DFT results

compound; symmetry; case; functional; cell volume per atom [A^3/atom]; lab value
W2Cr3Si; Amm2; -; HSEsol; 12.6; -
GaAlN₂; P3m1, No. 156; 2:2 superlattice; PET-OMat-S+D3(BJ) (machine-learned potential); 11.0; -
Sc₂BiLaO₆; Imm2, No. 44; -; r2SCAN; 13.3; -
TiPt2Se6; P-3m1; at 8 GPa; GFN1-xTB (tight binding); 17.2; -
TiAg₄Te₃S; Cm, No. 8; -; PBEsol; 26.1; -
In₂Ag₂MgSr; P-3m1, No. 164; -; HSE06; 25.3; -
Rb2KNbO4; I-42m; -; sX-LDA; 21.9; -
1T-TiSe2; P-3m1; +1.2% uniaxial strain along [1-100]; vdW-DF3-opt1; 21.2; unstrained TiSe2 (P-3m1): volume 21.60 Å³/atom (diffraction)
Ga₃As₂Sb; P3m1, No. 156; -; SCAN+rVV10; 24.6; -
CGeSi4; P3m1; -; r2SCAN; 17.3; -
Zr₄CN₃; R-3m, No. 166; P = 3 GPa; PET-MAD-S 1.6 (machine-learned potential); 12.2; -
CaSr₂Se₃; P-3m1, No. 164; -; PBEsol; 28.2; -
KAsO3; R-3; -; TM; 13.2; KAsO3 (P21/c): volume 17.18 Å³/atom (100 K, diffraction)
strontium peroxide (SrO₂); Immm, No. 71; P = 2.5 GPa; HSE06; 14.9; SrO2 (I4/mmm) at ambient pressure: volume 13.76 Å³/atom (diffraction)
Mg₃HgS₂Te₂; Cm, No. 8; -; PBEsol; 28.0; -
gallium (Ga); P-1, No. 2; -; PBEsol; 17.9; Ga (Cmcm): volume 18.68 Å³/atom (257 K, diffraction)
Cd₃ZnRhSc; R3m, No. 160; -; AM05; 17.8; -
WTaN; P4/nmm, No. 129; -; TPSS; 12.5; -
SnN2; Pa-3; -; PET-MAD-S 1.6 (machine-learned potential); 10.9; -
Zn₅HgS₄Te₂; R3, No. 146; -; r2SCAN; 23.4; -
ZnCuPtSr; R3m, No. 160; -; PET-OMAD-S (machine-learned potential); 21.0; -
Na4IrO4; C2/m; -; MACE-MPA-0 (machine-learned potential); 15.0; -
ZnRh₅; Cmmm, No. 65; -; r2SCAN+SOC; 13.7; -
Ga₂Ni₄TiY; P-6m2, No. 187; -; SOGGA; 14.2; -
Ag₂SrGeS₄; I222, No. 23; -; PET-OMat-S (machine-learned potential); 23.2; -
Pt₂AsTe; P-6m2, No. 187; -; mBEEF; 19.1; -
rhombohedral BaTiO3; R3m; +2.4% biaxial strain in the (0001) plane; PET-OMAD-S (machine-learned potential); 13.3; unstrained BaTiO3 (R3m): volume 12.85 Å³/atom (diffraction)
Al₅As₃Sb₂; Imm2, No. 44; +2% isotropic strain within the (001) plane; r2SCAN; 25.9; -
CdMgSe₂; P-4m2, No. 115; -; LDA; 26.2; -
MoTaNb₂; C2/m, No. 12; -; r2SCAN; 17.3; -
MoTi₂; I4/mmm, No. 139; -; OFR2; 16.2; -
In₂HgSrGe; I4mm, No. 107; -1.6% isotropic strain within the (110) plane; mBEEF; 26.2; -